Task: estimate the LAK result for CsVAs2O7 (C2) (+4.5% biaxial strain in the (010) plane, other dimensions held).
Answer: largest spin moment on one atom 1.867 μB

Task: estimate the HSE06 result for CaV2O5 (Pmmn, #59) (remark: not the ground state).
Answer: largest spin moment on one atom 1.010 μB

Q: What does HSE06 give for NaBaVF6 (P312, #149) (biaxially strained by +0.5% in the (0001) plane)?
A: The largest spin moment on one atom is 1.869 μB, the energy relative to the unstrained cell is 0.077 meV/atom and the mean in-plane stress, positive in tension is 0.339 GPa.

Q: What does rVV10 give for C6H18Cr2N12 (R-3, #148) (-0.8% uniaxial deformation along [1-100])?
A: The largest spin moment on one atom is 2.663 μB, the energy relative to the unstrained cell is 0.042 meV/atom and the uniaxial stress, positive in tension is -0.177 GPa.

Task: estimate the r2SCAN+rVV10 result for rhombohedral BiFeO3 (R3c, #161) (shear strain of +3.6% between the [0001] and [11-20] directions).
Answer: largest spin moment on one atom 3.869 μB, energy relative to the unstrained cell 2.010 meV/atom and shear stress 1.458 GPa
In the lab, BiFeO3 (R3c) shows an ordered moment of 3.9 μB (for Fe, give or take 0.2, including the spin that spreads onto neighbouring oxygen, at 5 K, by inelastic neutron scattering, on a single crystal).

Task: estimate the PBEsol result for Ba2PbMnO6 (P-3m1, #164) (120° spin-spiral state).
Answer: largest spin moment on one atom 2.670 μB

Task: estimate the vdW-DF-C09 result for OsS2Cl12 (C2/m, #12).
Answer: largest spin moment on one atom 1.286 μB

Q: What does HSE06 give for Cs2NiRhS4 (P2/c, #13) (-1% uniaxial deformation along [010])?
A: The largest spin moment on one atom is 1.246 μB, the energy relative to the unstrained cell is 0.766 meV/atom and the uniaxial stress, positive in tension is -1.106 GPa.

Q: What does HSE06 give for BaMn2NP (Cmcm, #63) (remark: not the ground state)?
A: The largest spin moment on one atom is 3.223 μB.

Q: What does r2SCAN+rVV10 give for FeSbO4 (I41md, #109) (biaxially strained by +1.2% in the (001) plane) (remark: doubtful: the result may have an error that comes from the set-up or the analysis)?
A: The largest spin moment on one atom is 4.024 μB.

Q: What does r2SCAN give for TiCo (Pm-3m, #221) ([111] axis strained by -3.6%, remaining dimensions unchanged) (remark: doubtful)?
A: The largest spin moment on one atom is 1.315 μB.

Q: What does HSE06 give for GdSF (P4/nmm)?
A: The largest spin moment on one atom is 6.861 μB.

Q: What does HSE06 give for ordered FeS0.25Te0.75 (P4mm, #99)?
A: The largest spin moment on one atom is 2.932 μB.

Task: estimate the r2SCAN+rVV10 result for Lu4Sc2IrO12 (P1, #1).
Answer: largest spin moment on one atom 1.365 μB

Q: What does PBEsol+SOC give for Na2LiFeH6 (P-3m1) (spins up-up-down)?
A: The largest spin moment on one atom is 1.090 μB, the largest orbital moment on one atom, in size is 0.282 μB and the energy relative to the parallel start is 1.942 meV per Fe atom.

Q: What does B1WC give for CsScMnI6 (P312) (-1.5% biaxial strain in the (0001) plane)?
A: The largest spin moment on one atom is 4.453 μB.

Task: estimate the PBEsol result for Nd2CN2O2 (P-3m1, #164).
Answer: largest spin moment on one atom 2.831 μB

Task: estimate the PBEsol result for Cd2FeHgTe4 (Pmm2, #25) (+2.25% uniaxial deformation along [010]).
Answer: largest spin moment on one atom 3.078 μB, energy relative to the unstrained cell 2.115 meV/atom and uniaxial stress, positive in tension 0.937 GPa

Task: estimate the PBE+U result for Rb2Co2O3F2 (Cm, #8).
Answer: largest spin moment on one atom 2.900 μB

Q: What does HSE06 give for DyCuOSe (P4/nmm) (-1.5% biaxial strain in the (100) plane)?
A: The largest spin moment on one atom is 4.917 μB.

Q: What does HSE06 give for Sr2NiO4 (I4/mmm) (spins alternating (110) planes)?
A: The largest spin moment on one atom is 0.000 μB.

Task: estimate the r2SCAN+SOC result for KRhF6 (R-3, #148).
Answer: largest spin moment on one atom 1.241 μB and largest orbital moment on one atom, in size 0.018 μB

Q: What does HSE06 give for Bi3RuFe2O9 (P-3m1, #164)?
A: The largest spin moment on one atom is 4.089 μB.

Q: What does PBEsol give for HfZrMoTiO8 (P222, #16) (-0.8% uniaxial deformation along [010])?
A: The largest spin moment on one atom is 1.106 μB, the energy relative to the unstrained cell is 0.642 meV/atom and the uniaxial stress, positive in tension is -2.461 GPa.